Task: estimate the r2SCAN+rVV10 result for CrGeO$_{3}$ (space group Pmma, orthorhombic) (in the ferromagnetic phase).
Answer: largest spin moment on one atom 3.220 μB

Q: What does PBEsol give for Fe2Au6Ni (space group C2/m)?
A: The density of states within about 0.2 eV of the Fermi level is 0.802 states/eV per atom, the spin polarisation near the Fermi level is -61.72 % and the largest spin moment on one atom is 3.057 μB.

Task: estimate the PBEsol result for MgPb$_{2}$ZnS$_{4}$ (space group I$\bar{4}$, tetragonal) (under an applied pressure of 2 GPa).
Answer: volume 22.1 Å³/atom

Task: estimate the r²SCAN result for aluminum tetraoxycarbide (Al$_{4}$CO$_{4}$) (space group Cmc2$_{1}$, orthorhombic) ([001] axis strained by +1.5%, remaining dimensions unchanged).
Answer: mean distance to the nearest neighbour 1.805 Å, shortest distance from C to its first shell of neighbours 1.908 Å and longest distance from C to its first shell of neighbours 1.964 Å

Task: estimate the MS-PBEl result for HfS (space group P63/mmc).
Answer: volume 16.8 Å³/atom

Task: estimate the PET-MAD-S 1.6 (machine-learned potential) result for YAlC (space group Cmcm, orthorhombic).
Answer: bulk modulus 96 GPa

Task: estimate the LDA+U result for Sr2MoCdO6 (space group Fm-3m) (remark: doubtful).
Answer: hole mass (harmonic mean over directions) 0.623 m_e

Task: estimate the HSE06+D3 result for C$_{4}$H$_{4}$Cl$_{2}$HgN$_{2}$O (space group P2$_{1}$/c, monoclinic) (under an applied pressure of 3 GPa).
Answer: longest distance from C to its first shell of neighbours 1.363 Å and change in volume -14.37 %

Q: What does PBEsol give for silicon (Si) (space group C2/m, monoclinic) ((010)-plane biaxial strain: +1.2%) (remark: doubtful: the k-points may have missed a band edge, or a crossing of bands)?
A: The mean electron mass is 0.30 m_e.
Measurements on unstrained Si (Fd-3m) find an electron mass of 0.26 mₑ (a conductivity mass).

Q: What does HSE06 give for NbW$_{7}$ (space group P4/mmm, tetragonal) ([110] axis strained by +3.6%, remaining dimensions unchanged)?
A: The density of states within about 0.2 eV of the Fermi level is 0.284 states/eV per atom, the energy relative to the unstrained cell is 33.66 meV/atom and the uniaxial stress, positive in tension is 17.86 GPa.

Task: estimate the PET-OMat-S (machine-learned potential) result for Pb3Zn2Se2Te3 (space group R3m).
Answer: volume 30.0 Å³/atom

Task: estimate the LDA result for BaRh$_{3}$Zn$_{2}$ (space group P6/mmm, hexagonal) ((0001)-plane biaxial strain: -2.4%).
Answer: volume 16.7 Å³/atom

Task: estimate the PET-MAD-S 1.6 (machine-learned potential) result for Ta$_{5}$Al$_{6}$ (space group Cmmm, orthorhombic) (remark: without LO-TO splitting).
Answer: top optical phonon 432 cm-1

Q: What does SevenNet-0 (machine-learned potential) give for ordered Si$_{0.5}$Sn$_{0.5}$ (space group Pnnm, orthorhombic)?
A: The elastic Debye temperature is 215.8 K.

Q: What does r²SCAN give for CuAl (space group Cmcm, orthorhombic)?
A: The density is 5.652 g/cm³, the mean distance to the nearest neighbour is 2.473 Å, the lattice constant a is 2.821 Å, the lattice constant b is 9.431 Å, the lattice constant c is 3.998 Å and the mean distance from the Cu site to its 11 nearest neighbours is 2.600 Å.
In the lab, CuAl (body-centered orthorhombic) shows a density of 5.13 g/cm³.

Q: What does HSE03 give for TiCu$_{3}$ (space group Pm$\bar{3}$m, cubic)?
A: The largest spin moment on one atom is 1.464 μB.

Task: estimate the PBEsol result for Sr$_{2}$ZrPd$_{3}$Sb$_{4}$ (space group P$\bar{4}$m2, tetragonal).
Answer: lattice constant a 4.544 Å, lattice constant c 11.56 Å, density 7.462 g/cm³ and mean distance to the nearest neighbour 2.856 Å

Q: What does HSE06 give for CdZn$_{2}$STe$_{2}$ (space group C222, orthorhombic) ((001)-plane biaxial strain: +2%)?
A: The lattice constant a is 4.338 Å, the lattice constant b is 7.370 Å, the lattice constant c is 9.545 Å, the density is 5.773 g/cm³, the mean distance to the nearest neighbour is 2.627 Å and the shortest distance from Zn to its first shell of neighbours is 2.514 Å.

Q: What does r²SCAN give for AgCuHgSnSe$_{4}$ (space group C2, monoclinic)?
A: The lattice constant a is 8.288 Å, the lattice constant b is 12.30 Å, the lattice constant c is 5.860 Å, the density is 6.343 g/cm³ and the mean distance to the nearest neighbour is 2.505 Å.

Task: estimate the PET-OMat-S (machine-learned potential) result for Y2Co5P2 (space group P4/mmm).
Answer: elastic constant C44 86.93 GPa, Poisson's ratio (Hill average) 0.238, longitudinal speed of sound in a polycrystal 5.720 km/s, transverse speed of sound in a polycrystal 3.353 km/s and elastic Debye temperature 457.6 K

Task: estimate the HSE06+BSE result for monoclinic aluminium niobate.
Answer: binding energy of the lowest direct exciton 1.104 eV, energy of the lowest bright exciton 4.533 eV and refractive index at 589 nm with excitons 2.074

Q: What does HSE06 give for ordered Nb$_{0.75}$Ta$_{0.25}$Mo (space group P4/mmm, tetragonal) (remark: without LO-TO splitting)?
A: The top optical phonon is 267 cm-1.

Q: What does EV93 give for BaSiSe3 (space group C2/m)?
A: The mean electronic relative permittivity is 5.304 and the long-wavelength refractive index (mean over directions) is 2.303.

Q: What does HSE06 give for wurtzite-stannite Ag$_{2}$HgSnSe$_{4}$ (uniaxial strain ε = +2% along [010])?
A: The calculated band gap is 0.46 eV.